Crystal; Space group; Case; Method; Lattice constant a [Å]; b-axis lattice constant [Å]; Lattice parameter c [Å]; expt.
Hf3Ni2Si3; Cmcm, #63; lattice constants ordered as a < b < c; DFT (r2SCAN); 3.823; 9.806; 12.852; a = 3.831, b = 9.862, c = 13.003 Å (diffraction, on the paper's own axes)